Calculated properties

Formula, Symmetry, System, Functional, Result, measured
GaSe, -, two-dimensional structure, r2SCAN, ionisation energy 6.07 eV, -
CsAlO2, "Fd-3m, no. 227", -, WC, volume 16.9 Å³ per atom, volume = 16.60 Å³/atom (diffraction)